Compound  Symmetry  System  Method  Remark  Result  measured
InGa2AlSe6  #146  (0001) plane strained biaxially by +1.6%  PET-MAD-S 1.6 (machine-learned potential)  -  volume 22.7 Å³/atom  -
K2TaNbO6  #6  (001) plane strained biaxially by -2.25%  HSE06@PBE  -  computed band gap 3.65 eV  unstrained KTa0.5Nb0.5O3 (alloy): band gap = 3.6 eV
Re2Se3Te  #156  at 4 gigapascals  rev-vdW-DF2  -  lattice constant a 3.263 Å; lattice constant c 12.78 Å; density 10.38 g/cm³; mean distance to the nearest neighbour 2.554 Å; mean distance from the Re site to its 6 nearest neighbours 2.576 Å  -
KH2PO3S  #8  (100) plane strained biaxially by +3%  DFT (PBE)  -  volume 15.7 Å³/atom  unstrained KH2PO3S (Cm): volume = 14.40 Å³/atom (293 K, diffraction)
BeCo  #221  -  DFT (PBE)  -  density of states within about 0.2 eV of the Fermi level 0.951 states/eV per atom; mean Fermi velocity 3.487 10⁵ m/s; spin polarisation near the Fermi level -51.13 %; largest spin moment on one atom 0.357 μB; Drude plasma energy (mean over directions) 6.990 eV; resistivity times mean free path, ρλ (mean over directions) 4.818 10⁻¹⁶ Ω m²  -
HfZrS2Se2  #5  ordered, space group C2, 50% unlike pairs  DFT (r2SCAN)  -  energy relative to the C2 order with 67% unlike pairs 0.245 meV/atom  -
NaCrWS4  #10  -  DFT (PBE)  -  volume 20.0 Å³/atom  -
silica  #141  -  rigid-ion Morse (force field)  doubtful: it relaxed to a cell whose proportions differ from the given one's by over 8%  energy relative to the P41212 structure 213.6 meV/atom  -
Cs2Cu2TiSe4  #132  -  DFT (PBEsol)  -  volume 26.4 Å³/atom  volume = 27.08 Å³/atom (153 K, diffraction)
BiMn2PO6  #160  -  DFT (PBE)  -  density 5.555 g/cm³; mean distance to the nearest neighbour 1.839 Å; lattice constant a 5.559 Å; lattice constant c 14.94 Å; mean distance from the P site to its 3 nearest neighbours 1.684 Å  -
MnFePt3Ni3  #115  -  MACE-MPA-0 (machine-learned potential)  -  bulk modulus 211 GPa  -
zinc blende cadmium oxide  -  (110) plane strained biaxially by +2%  DFT (PBE)  -  volume 17.3 Å³/atom  unstrained CdO (Fm-3m): volume = 12.94 Å³/atom (diffraction)
antimony(V) oxide  #14  at 2.5 gigapascals  DFT (PBEsol)  -  volume 11.3 Å³/atom  Sb2O5 (C2/c) at ambient pressure: volume = 11.37 Å³/atom (diffraction)
Sn2AsF  #31  lattice parameters set to Sn2PF values  rev-vdW-DF2  -  mean distance to the nearest neighbour 2.500 Å; mean distance from the As site to its 4 nearest neighbours 2.694 Å  -
Zn2Cd4SeTe5  #25  -  PBE0@PBE  -  computed smallest direct gap 2.120 eV  -
SiGe  #38  (100) plane strained biaxially by +2.4%  DFT (PBE)  -  longest distance from Si to its first shell of neighbours 2.492 Å; strain normal to the (100) plane -0.922 %  -
K2SbNbO6  Pmm2  -1% biaxial strain in the (100) plane  PET-OMat-S (machine-learned potential)  -  volume 13.1 Å³/atom  -
Al2PSb  R3m  at 8 GPa  PET-OMat-S (machine-learned potential)  -  volume 22.7 Å³/atom  -
CsSr2AsI2  #187  -  DFT (PBE)  -  mean electron effective mass 0.24 m_e  -
filled skutterudite CeRu4P12  -  at 2 gigapascals  DFT-LDA  doubtful: the gap is so narrow that the bands may be crossed or inverted  computed band gap 0.13 eV  CeRu4P12 (filled skutterudite, Im-3) at ambient pressure: band gap = 0.09 eV (resistivity)
Hf3Zr3Ge2O16  #5  -  MACE-MPA-0+D3(BJ) (machine-learned potential)  -  formation energy -3.25 eV/atom  -
ilmenite-type zinc metastannate  -  (0001) plane strained biaxially by +0.5%  HSE06@PBE  -  computed smallest direct gap 3.307 eV  unstrained ZnSnO3 (R-3): optical gap = 3.7 eV (at an unstated temperature, by optical absorption)
HZO  #7  (100) plane strained biaxially by +2%  DFT (r2SCAN)  -  mean electron effective mass 1.20 m_e  -
InAl2As2Sb  #44  -  DFT (PBEsol)  -  shear modulus (Hill average) 31.04 GPa; Young's modulus (Hill average) 79.43 GPa  -
MgPbO2  -  2D sheet  DFT (PBE)  -  lattice constant a 3.994 Å; mean distance to the nearest neighbour 2.104 Å; height between the outermost atoms 1.559 Å  -
B2 AuY  #221  -  PW91  -  density of states within about 0.2 eV of the Fermi level 0.608 states/eV per atom; mean Fermi velocity 6.089 10⁵ m/s  -
Mo2GaC MAX phase  -  -  DFT (PBEsol)  -  density of states within about 0.2 eV of the Fermi level 0.551 states/eV per atom  -
CrMnP2  #164  -  DFT (PBE)  -  net magnetic moment 0.34 μB/atom  -
KLiBr3  R-3c  -  LAK  doubtful: it includes the strain energy of another functional's geometry  formation energy -1.46 eV/atom  -
cesium hexafluorogermanate  #225  -  BLYP  -  mean electron effective mass 0.65 m_e  -
Zr2SiGeO8  Pmmm  -1.5% biaxial strain in the (010) plane  DFT (PBEsol)  -  mean electron effective mass 0.51 m_e  -
TiWO5  #107  -  rVV10  -  volume 17.9 Å³/atom  -